Benchmark for edgarite (FeNb3S6) (P6322)

Density: calculated: DFT-PBE 5.23 g/cm³ | experiment: 4.98 g/cm³ (edgarite); 4.99 g/cm³ (X-ray)
Volume: calculated: DFT-PBE 16.75 Å³/atom | experiment: 17.53 Å³/atom (diffraction)